{"formula": "skutterudite cobalt triantimonide", "expt.": "volume 23.05 Å³/atom (diffraction)", "xc": "GGA-PBE", "cell volume per atom [Å³ per atom]": 23.7}
{"formula": "γ-silver tungsten oxide", "expt.": "Ag2WO4 (phase not stated): formation enthalpy -221.2 kcal/mol (298 K)", "xc": "r²SCAN", "E_form [eV/atom]": -1.40}
{"formula": "Ba₄Ge₃S₉Cl₂", "sg": "P6₃", "expt.": "band gap 2.91 eV (hexagonal)", "xc": "DFT-LDA", "calculated direct band gap [eV]": 2.44}
{"formula": "Os₂Si₃ (osmium sesquisilicide)", "sg": "Pbcn", "expt.": "volume 13.74 Å³/atom (diffraction)", "xc": "GGA-PBEsol", "cell volume per atom [Å³ per atom]": 13.9}
{"formula": "Ta₂NiS₅ (tantalum nickel sulfide)", "sg": "Cmcm", "xc": "PBE0", "cell volume per atom [Å³ per atom]": 22.3}
{"formula": "EuF2", "sg": "Fm-3m", "xc": "vdW-DF2", "remark": "without LO-TO splitting", "top zone-centre optical mode [cm⁻¹]": 268}
{"formula": "LiAl(PO₄)(OH)", "sg": "P1̄", "xc": "r²SCANh", "E_form [eV/atom]": -2.58}
{"formula": "chalcopyrite cadmium germanium diarsenide", "expt.": "shear modulus 29.5 GPa, Young's modulus 76.2 GPa, Poisson's ratio 0.32, C11 94.5 GPa (tetragonal, single crystal, 298 K), C12 59.6 GPa (tetragonal, single crystal, 298 K), C13 59.7 GPa (chalcopyrite, single crystal, 290 K, ultrasonic wave velocity)", "xc": "revTPSS", "aggregate shear modulus [GPa]": 26.6, "aggregate Young's modulus [GPa]": 68.8, "isotropic transverse contraction ratio": 0.293, "second-order elastic constant C11 [GPa]": 82.6, "second-order elastic constant C12 [GPa]": 42.6, "second-order elastic constant C13 [GPa]": 44.4}
{"formula": "Mo₂S₃ (dimolybdenum trisulfide)", "sg": "P2₁/m", "xc": "r²SCAN0", "calculated E_gap [eV]": 0.00}
{"formula": "Co₂B (dicobalt boride)", "sg": "I4/mcm", "expt.": "ordered moment 0.764 μB (for Co, saturation magnetization)", "xc": "r²SCAN+D3", "local spin moment on Co [μ_B]": 1.41}
{"formula": "HgCdSBr", "sg": "Cmmm", "xc": "vdW-DF3-opt2", "cell volume per atom [Å³ per atom]": 27.1}
{"formula": "alpha-caesium chloride", "expt.": "volume 34.84 Å³/atom (diffraction)", "xc": "r²SCAN+D4", "cell volume per atom [Å³ per atom]": 35.0}
{"formula": "titanium tin carbide MAX phase", "sg": "P6₃/mmc", "xc": "MS2", "E_form [eV/atom]": -0.77}
{"formula": "B1 lithium chloride", "expt.": "shear modulus 19.26 GPa (rock salt, 295 K, Hill average of measured single-crystal constants, ultrasonic pulse), Young's modulus 47.97 GPa (NaCl structure, polycrystal, 298 K, Voigt-Reuss-Hill average of single-crystal constants, from single-crystal elastic constants), Poisson's ratio 0.248 (NaCl structure, polycrystal, 298 K, Voigt-Reuss-Hill average of single-crystal constants, from single-crystal elastic constants), C11 49.4 GPa (rock-salt, single crystal, 298 K), C12 22.8 GPa (NaCl structure, single crystal, 298 K, adiabatic, ultrasonic)", "xc": "PBE0", "aggregate shear modulus [GPa]": 22.2, "aggregate Young's modulus [GPa]": 54.7, "isotropic transverse contraction ratio": 0.230, "second-order elastic constant C11 [GPa]": 56.4, "second-order elastic constant C12 [GPa]": 22.5, "second-order elastic constant C13 [GPa]": 22.5}
{"formula": "GdRh₂Si₂", "sg": "I4/mmm", "xc": "BEEF-vdW", "cell volume per atom [Å³ per atom]": 16.8}
{"formula": "NiSO4·H2O", "sg": "C2/c", "xc": "BEEF-vdW", "aggregate shear modulus [GPa]": 31.7, "aggregate Young's modulus [GPa]": 80.6, "isotropic transverse contraction ratio": 0.271, "second-order elastic constant C11 [GPa]": 135, "second-order elastic constant C12 [GPa]": 58.0, "second-order elastic constant C13 [GPa]": 32.3}
{"formula": "BaY₂ZnO₅", "sg": "Pnma", "case": "on the r2SCAN+D4 structure", "xc": "r²SCAN", "optical dielectric constant": 4.20}
{"formula": "YbCl₂ (ytterbium dichloride)", "sg": "Pbca", "expt.": "a = 6.7, b = 13.18, c = 6.96 Å (diffraction, on the paper's own axes)", "xc": "LAK", "lattice parameter along the a axis [Å]": 6.711, "unit cell dimension b [Å]": 13.101, "length of lattice vector c [Å]": 6.906}
{"formula": "smithsonite (zinc(II) carbonate)", "sg": "R3̄c", "xc": "HSE", "aggregate shear modulus [GPa]": 54.8, "aggregate Young's modulus [GPa]": 144, "isotropic transverse contraction ratio": 0.312, "second-order elastic constant C11 [GPa]": 253, "second-order elastic constant C12 [GPa]": 114, "second-order elastic constant C13 [GPa]": 76.4}
{"formula": "rock-salt LaN", "sg": "Fm-3m", "xc": "AM05", "calculated E_gap [eV]": 0.00}
{"formula": "pyrochlore Y2Ti2O7", "sg": "Fd-3m", "expt.": "C44 97.2 GPa (at room temperature, by resonant ultrasound spectroscopy, on a single crystal)", "xc": "PBE0", "second-order elastic constant C33 [GPa]": 372, "second-order elastic constant C44 [GPa]": 107, "second-order elastic constant C66 [GPa]": 107}
{"formula": "CuSO₄ (copper sulphate)", "sg": "Pnma", "expt.": "a = 8.39, b = 6.69, c = 4.83 Å (diffraction, on the paper's own axes)", "xc": "DFT-LDA", "lattice parameter along the a axis [Å]": 8.272, "unit cell dimension b [Å]": 6.513, "length of lattice vector c [Å]": 4.808}
{"formula": "fcc metallic rhodium", "expt.": "volume 13.75 Å³/atom (diffraction)", "xc": "vdW-DF2", "cell volume per atom [Å³ per atom]": 15.4}
{"formula": "ErPdBi", "sg": "F4̄3m", "xc": "AM05", "second-order elastic constant C33 [GPa]": 145, "second-order elastic constant C44 [GPa]": 45.4, "second-order elastic constant C66 [GPa]": 45.4}
{"formula": "orthorhombic bismuth orthotantalate", "case": "on the r2SCAN structure", "expt.": "BiTaO4 (P-1): band gap 2.77 eV (powder, UV-visible diffuse reflectance)", "xc": "G0W0@r²SCAN, plus r²SCAN's shift by spin-orbit coupling", "calculated direct band gap [eV]": 4.37}
{"formula": "cubic sodium chlorate", "expt.": "formation enthalpy -83.6 kcal/mol (291 K)", "xc": "GGA-PBE", "E_form [eV/atom]": -0.66}
{"formula": "VOCl (vanadium(III) oxide chloride)", "sg": "Pmmn", "case": "on the r2SCAN+U+rVV10 structure", "expt.": "band gap 2.0 eV", "xc": "r²SCANh", "calculated direct band gap [eV]": 2.36}
{"formula": "L12 LuPt3", "sg": "Pm-3m", "expt.": "a = 4.027 Å (diffraction)", "xc": "r²SCAN", "lattice parameter along the a axis [Å]": 4.068}
{"formula": "tetragonal zirconium oxide", "expt.": "ZrO2 (phase not stated): formation enthalpy -1090 kJ/mol, or -3.78 eV/atom (298 K)", "xc": "BLYP", "E_form [eV/atom]": -3.53}
{"formula": "xenotime terbium orthophosphate", "xc": "r²SCAN, under hydrostatic pressure", "compression modulus [GPa]": 150}
{"formula": "C14 TiCr2", "sg": "P63/mmc", "xc": "OFR2", "second-order elastic constant C33 [GPa]": 317, "second-order elastic constant C44 [GPa]": 62.5, "second-order elastic constant C66 [GPa]": 95.0}
{"formula": "Li₂In₂SiSe₆", "sg": "Cc", "xc": "optB86b-vdW", "E_form [eV/atom]": -0.74}